Formula, Space group, Case, Theory, Remark, Calculated bandgap [eV], experiment
Mo4RuPt2Ni, "Amm2, #38", -, PBEsol, -, 0.00, -
Y4Ru4Ga, "C2/m, #12", -, HSE06, -, 0.00, -
CaTaNO2, "I4/mcm, #140", -, LDA, -, 1.05, "CaTaNO2 (orthorhombic perovskite, Pnma): band gap = 2.4 eV (powder, diffuse reflectance)"
Sn3PbTe4, "Pm-3m, #221", at 1.5 GPa, M08-HX, -, 2.60, -
Mo3S3SeTe2, Cm, -, sX-LDA, -, 0.88, -
Ti3Pd5, "P4/mmm, #123", at 10 GPa, HSE06, -, 0.00, -
In3PAs2, "Cm, #8", -, HISS, "doubtful: the k-mesh, or the interpolation on it, may be too coarse", 0.96, "In3PAs2 (alloy, F-43m): band gap = 0.7 eV (0 K, transmission edge and photoluminescence)"
Pb5SnS6, "P2/m, #10", at 3 GPa, r2SCAN, doubtful: the gap is so narrow that the bands may be crossed or inverted, 0.10, -
KLaZrSnO6, I-4, -, PBEsol, -, 3.79, -
AuCuIn2O2Se2, P-4m2, on the lattice of AuCuBi2O2Se2, WC, -, 0.00, -
Pb2Hf2ZrO8, C2/m, -, PBE0, -, 5.23, -
NbRu5CoAl5, "I-4m2, #119", at 12 GPa, r2SCAN, -, 0.00, -